r²SCAN run on tantalum boride (Ta₃B₂) [P4/mbm], -4.5% equibiaxial strain in (110), other strain components zero finished: calculated bandgap = 0.00 eV
r²SCAN run on LaMn₂Si₂N [Cmmm], +1% axial strain along [100] at fixed cross-section finished: net spin moment = 0.00 μB/atom
PET-OMat-S (machine-learned potential) run on intermetallic CdScPdNi [F4̄3m] (remark: without LO-TO splitting) finished: highest Γ-point phonon frequency = 210 1/cm
r²SCAN run on K₂TeI₂Br₂ [Pmmn] finished: energy relative to the ordered Fmmm structure = 5.999 meV/atom
BEEF-vdW run on MoSi2-type Ti₂Pd, [100]–[001] shear strain: +1.5% finished: mean density of states in a window of roughly ±0.2 eV centred on E_F = 0.695 states/eV per atom, average band velocity magnitude at E_F = 3.835 10⁵ m/s, strain energy = 0.923 meV/atom, shear stress = 1.250 GPa
PET-OMat-S (machine-learned potential) run on intermetallic YCoIn [C2/m] finished: frequency of the lowest Γ-point optical mode (negative values denote imaginary frequencies) = 74.54 1/cm
r2SCAN+D3(BJ) run on C₂₆H₁₀N₄Se₄ [P1̄] (remark: doubtful) finished: average electron effective mass = 1.53 mₑ
mBEEF run on lanthanum bismuth sulfide (LaBiS) [P4/nmm] (remark: doubtful) finished: R at 589 nm = 44.58 %, n(589 nm) = 1.573, absorption index k at 589 nm = 2.175
HSE run on intermetallic HgPd₂Ag [Fm3̄m] finished: mean density of states in a window of roughly ±0.2 eV centred on E_F = 0.186 states/eV per atom, average band velocity magnitude at E_F = 10.08 10⁵ m/s
GGA-PBEsol run on scandium carbide (Sc₂C) [P3̄m1] finished: V/N = 17.5 Å^3/atom
GGA-PBEsol run on Gd3In3Si [Imm2] finished: net spin moment = 3.19 μB/atom
LC-ωPBE run on AuSi₆F₅ [Cmcm] (remark: doubtful) finished: calculated E_g^dir = 5.262 eV, 50th-percentile optical transition energy = 7.971 eV
r2SCAN+rVV10 run on CO₂ [Pbcn], under 1.5 GPa finished: V/N = 12.4 Å^3/atom; vs experiment: CO2 (Pa-3) at ambient pressure: volume 14.82 Å³/atom (150 K, diffraction)
MS2 run on Hg₃PbS₂Se₂ [Cmm2] finished: strong-absorption onset (α = 10 μm⁻¹) = 1.648 eV, R at 589 nm = 35.06 %, n(589 nm) = 3.554, absorption index k at 589 nm = 1.073, n(193 nm) = 1.819, absorption index k at 193 nm = 1.497
PET-OMat-S (machine-learned potential) run on intermetallic RuNi₂Cu₂Al₅ [P4mm] finished: frequency of the lowest Γ-point optical mode (negative values denote imaginary frequencies) = 81.79 1/cm
PET-OMat-S (machine-learned potential) run on La2PdPtAl2N2 [P21/m] finished: frequency of the lowest Γ-point optical mode (negative values denote imaginary frequencies) = 74.69 1/cm
HSE run on PbFI, sheet finished: ionisation energy = 7.21 eV
r²SCAN run on In₃Al₃P₄As₂ [P3m1], (0001)-plane biaxial strain: +3% finished: V/N = 24.9 Å^3/atom
PBE0 run on magnesium mercury zinc telluride (MgHgZn₂Te₄) [C2] (remark: doubtful: it includes the strain energy of another functional's geometry) finished: energy relative to the ordered I4̄2m structure = -5.501 meV/atom
SOGGA run on intermetallic FePt₄Ni₄ [I4/mmm] finished: mean density of states in a window of roughly ±0.2 eV centred on E_F = 0.955 states/eV per atom, electron spin polarization in an energy window around E_F = -26.85 %, largest on-site spin moment = 2.974 Bohr magnetons
vdW-DF-cx run on C8H12N4 [P-1] (remark: doubtful) finished: average electron effective mass = 4.73 mₑ
GGA-PBEsol run on lithium ruthenium oxide (LiRuO₃) [P2₁/c] finished: ΔE_f = -1.23 eV atom⁻¹
PBE+U run on Gd7Cu8Ge10 [Cmmm] finished: net spin moment = 1.98 μB/atom
SevenNet-l3i5 (machine-learned potential) run on WMo2CrC4 [Pmm2], Pmm2 order with 22% unlike pairs finished: energy relative to the Pmm2 ordering with 44% unlike pairs = -11.53 meV/atom